Simulation summary

Q: What does GGA-PBEsol give for orthorhombic Zr2TiPb3O9 [#65] (external pressure of 3 GPa)?
A: The volume is 13 A^3/atom.

Task: estimate the SevenNet-0 (machine-learned potential) result for hexagonal CuCaP [#194] (under biaxial strain of -0.5% in the (0001) plane).
Answer: volume 18 A^3/atom

Task: estimate the GGA-PBEsol result for tetragonal Li2CaSi2 [#139] (external pressure of 6 GPa).
Answer: volume 17 A^3/atom

Task: estimate the GGA-PBEsol result for trigonal Li2ZrF6 (lithium hexafluorozirconate) [#162] (under biaxial strain of -1% in the (0001) plane).
Answer: volume 11 A^3/atom
As measured, unstrained Li2ZrF6 (P-31m) has a volume of 11.12 Å³/atom (diffraction).

Q: What does GGA-PBEsol give for monoclinic TiSiO4 (titanium orthosilicate) [#5] (+3% [001] uniaxial strain)?
A: The volume is 19 A^3/atom.

Task: estimate the GGA-PBE result for orthorhombic SnCo2Pr2Tm4 [#71].
Answer: volume 25 A^3/atom

Q: What does GGA-PBE give for BaSi2O5 [C2/m]?
A: The volume is 12 A^3/atom.
When BaSi2O5 (Pnma) is measured, the volume is 15.05 Å³/atom (diffraction).

Task: estimate the r²SCAN+D3(BJ) result for H3TeCCl3 [P21/c].
Answer: volume 18 A^3/atom
In experiments on it, the volume is 18.84 Å³/atom (diffraction).

Q: What does vdW-DF-cx give for hexagonal AlHf [#187]?
A: The volume is 19 A^3/atom.

Q: What does DFT-LDA give for orthorhombic Sn3Ag2Au [#65]?
A: The volume is 20 A^3/atom.

Q: What does PET-OMat-S (machine-learned potential) give for anhydrite (CaSO4) [Cmcm] (-2.4% biaxial strain in the (001) plane)?
A: The volume is 13 A^3/atom.
Measurements on unstrained CaSO4 (Cmcm) find a volume of 12.71 Å³/atom (diffraction).

Q: What does PET-OMAD-S (machine-learned potential) give for LaGaSe3 [R-3c]?
A: The volume is 24 A^3/atom.